1. monoclinic Mg3NiF8 [No. 10], neutral F monovacancy (site 1 of 4), simulation box of 24 atoms: PBEsol net μ_spin per cell 3.031 μ_B, largest on-site spin moment 1.415 μ_B
2. NiAs-type vanadium monophosphide(11-20) surface, film thickness 12.4 Å: rev-vdW-DF2 DOS within ~0.2 eV of EF 0.785 states/eV per atom
3. geikielite (MgTiO3) [R-3], (0001) surface, 13.9 Å film: r2SCAN conduction band minimum below the vacuum level 1.98 eV
4. orthorhombic tantalum(V) oxide [No. 65]: PBE V/N 13.8 Å^3/atom [experiment: Ta2O5 (Pmmm): volume 12.73 Å³/atom (diffraction)]
5. β1-NiZn [P4/mmm], (110) surface, 3.8 Å film: PET-OMat-S (machine-learned potential) γ_surf 1.50 J/m²
6. tetragonal potassium tetrabromopalladate [No. 123]: r2SCAN heat of formation -1.45 eV atom⁻¹ [experiment: formation enthalpy -908.8 kJ/mol, or -1.346 eV/atom]
7. Mg3Sn [P63/mmc], (0001) surface, 12.8 Å film: LDA average nearest-neighbor distance ⟨dNN⟩ 3.060 Å, z_max − z_min of the slab's atomic positions 10.23 Å, closest atom–atom distance 3.045 Å
8. In4Te3S, sheet: PBEsol (remark: doubtful) conduction band minimum below the vacuum level 3.84 eV
9. CsRbSr2Cl6 [Amm2]: PBE heat of formation -2.35 eV atom⁻¹
10. hexagonal titanium monoaluminide(11-20) surface [No. 187], film thickness 7.1 Å: PBEsol γ_surf 1.70 J/m²
11. hexagonal tungsten mononitride [No. 186], neutral native N interstitial, W-rich limit, 36-atom supercell: PET-MAD-S 1.6 (machine-learned potential) formation energy 1.29 eV
12. paratellurite (tellurium(IV) oxide), (001) surface, film thickness 5.6 Å: PBE+D3 (remark: doubtful: it includes the strain energy of another functional's geometry) γ_surf 1.03 J/m²